First-principles data

Cs2HgCl4 (space group P21), +0.8% biaxial strain in the (010) plane / DFT-PBEsol / cell volume per atom 36.1 Å³ per atom; vs measured: unstrained Cs2HgCl4 (Pnma): volume 35.76 Å³/atom (295 K, diffraction)
CuPd3 (space group Cmmm) / DFT-PBEsol / cell volume per atom 13.9 Å³ per atom
chalcopyrite ZnSiAs2 (space group I-42d), -1% biaxial strain in the (001) plane / DFT-PBEsol / minimum optical phonon frequency ω_min at the Γ point (imaginary modes negative) 69.77 1/cm
zinc-blende SiGe, under an applied pressure of 2 GPa / DFT (LDA) / unit-cell parameter a 5.456 Å / calculated density 4.120 g/cm³ / nearest-neighbor distance averaged over all atoms 2.362 Å / shortest bond length from Si to its first coordination sphere 2.362 Å / longest Si bond length in the first coordination shell 2.362 Å / volumetric change -2.190 %
CdPbPF (space group P4/nmm), lattice parameters set to CaCdPF values / rVV10 / nearest-neighbor distance averaged over all atoms 2.603 Å / average of the 4 shortest interatomic distances from the Pb site 2.513 Å
InAuGd (space group P-62m), applied [11-20]–[0001] shear of +4.5% / DFT-PBEsol / magnetization M 2.37 μ_B/atom
CoFe (space group R-3m) / DFT-PBE / N(E) within ~0.2 eV of EF 1.094 states/eV per atom / mean magnitude of the group velocity on the Fermi surface 2.868 10⁵ m/s / spin polarization near the Fermi level -64.70 % / largest single-site spin moment (m_max) 2.525 μB / relative total energy (Cmmm phase taken as zero) 34.35 meV/atom; vs measured: CoFe (CuZn type, Pm-3m): ordered moment 3 μB (for Fe, ordered state)
rock-salt scandium nitride (space group Fm-3m), (001)-plane biaxial strain: +2.4% / PET-MAD-S 1.6 (machine-learned potential) / energy difference ΔE with respect to the unstrained lattice 17.06 meV/atom / average in-plane normal stress (+ tensile, − compressive) 9.552 GPa
AlGa2As2Sb (space group P3m1), uniaxially strained by +1.5% along [11-20] / DFT (LDA) / cell volume per atom 24.3 Å³ per atom
Pb2SeTe (space group R-3m), (0001) in-plane biaxial strain of +1%, no out-of-plane cell relaxation / DFT-r2SCAN / calculated bandgap 0.93 eV; vs measured: unstrained PbSe0.5Te0.5 (alloy, Fm-3m): band gap 0.3 eV (300 K, optical gap)
Fe3Cr3Ge2 (space group Amm2) / DFT-PBEsol / unit-cell parameter a 4.136 Å / cell length b 5.022 Å / lattice constant c 8.944 Å / calculated density 8.381 g/cm³ / nearest-neighbor distance averaged over all atoms 2.474 Å / shortest bond length from Cr to its first coordination sphere 2.454 Å
Ru2CeSi2 (space group I4/mmm), (100)-plane biaxial strain: -1% / DFT-PBE / magnetization M 0.00 μ_B/atom
NbTiGe2Si2 (space group C2) / DFT-PBEsol / calculated density 6.362 g/cm³ / nearest-neighbor distance averaged over all atoms 2.577 Å / unit-cell parameter a 4.876 Å / cell length b 8.426 Å / lattice constant c 4.984 Å / β (conventional cell) 119.3 degrees
Mn4Ca5O12 (space group P-62m) / PBE+U / largest single-site spin moment (m_max) 4.530 μB
Al2AsSb (space group P-4m2), (001) in-plane biaxial strain of +2%, no out-of-plane cell relaxation / DFT-PBE (remark: without LO-TO splitting) / highest-frequency Γ mode without LO–TO splitting 332 1/cm
cubic perovskite lead hafnate, under an applied pressure of 4 GPa / DFT-PBE / unit-cell parameter a 4.121 Å / calculated density 10.29 g/cm³ / nearest-neighbor distance averaged over all atoms 2.231 Å / shortest bond length from O to its first coordination sphere 2.061 Å / longest O bond length in the first coordination shell 2.061 Å / volumetric change -2.260 %
Si5C3Ge2 (space group R3m), under an applied pressure of 1.5 GPa / GFN1-xTB (tight binding) / N(E) within ~0.2 eV of EF 0.328 states/eV per atom
AuCuTe (space group Cmcm) / DFT-PBE (remark: doubtful: it relaxed to a cell whose proportions differ from the given one's by over 8%) / cell volume per atom 23.9 Å³ per atom
TaSc (space group P4/mmm) / MACE-MPA-0 (machine-learned potential) / cell volume per atom 20.2 Å³ per atom
HfPN3 (space group Amm2) / DFT-r2SCAN / Voigt–Reuss–Hill shear modulus 71.91 GPa / aggregate Young's modulus Y (VRH) 191.0 GPa / isotropic Poisson ratio (VRH) 0.328 / longitudinal sound velocity vl (polycrystalline) 6.898 km/s / transverse elastic wave velocity in the polycrystal 3.490 km/s
2H-silver aluminate, (0001)-plane biaxial strain: +1% / PBE+D3(BJ) / energy difference ΔE with respect to the unstrained lattice 2.492 meV/atom / average in-plane normal stress (+ tensile, − compressive) 3.428 GPa
InSbSeTe2, nanosheet / WC (remark: doubtful) / ionization energy 5.34 eV
Al3PAs2 (space group Cm) / DFT-PBE (remark: doubtful) / average electron effective mass 0.32 mₑ
LiMnOF2 (space group C2/c) / PBE+U / E_f -2.69 eV/atom
ScGaGeSiO7 (space group P1), -3% biaxial strain in the (001) plane, other dimensions held / DFT-r2SCAN (remark: without LO-TO splitting) / highest-frequency Γ mode without LO–TO splitting 1103 1/cm
Zr2SrBaO6 (space group P4/mmm), (001)-plane biaxial strain: +3.6% / DFT-r2SCAN / average electron effective mass 0.55 mₑ
AlGa3P4 (space group Cm), (001) in-plane biaxial strain of +3%, no out-of-plane cell relaxation / LDA+SOC / calculated smallest direct gap 0.968 eV
TiSnPb2O6 (space group Pmm2), applied [100]–[001] shear of +6.75% / DFT-PBE / nearest-neighbor distance averaged over all atoms 2.028 Å / shortest bond length from Ti to its first coordination sphere 1.740 Å / longest Ti bond length in the first coordination shell 1.740 Å
GaScO3 (space group P63/mmc), (11-20)-plane biaxial strain: +1.2% / rev-vdW-DF2 / calculated smallest direct gap 2.926 eV
L12 Ag3Mg (space group Pm-3m) / CHGNet 0.3.0 (machine-learned potential) (remark: without LO-TO splitting) / highest-frequency Γ mode without LO–TO splitting 155 1/cm
In2GaAs2Sb (space group P-3m1), -2.4% biaxial strain in the (0001) plane / MACE-MPA-0 (machine-learned potential) / minimum optical phonon frequency ω_min at the Γ point (imaginary modes negative) 52.83 1/cm
La4310 (La4Ni3O10) (space group I4/mmm), uniaxially strained by +0.5% along [001] / SevenNet-l3i5 (machine-learned potential) / cell volume per atom 12.4 Å³ per atom; vs measured: unstrained La4Ni3O10 (Cmce): volume 12.16 Å³/atom (diffraction)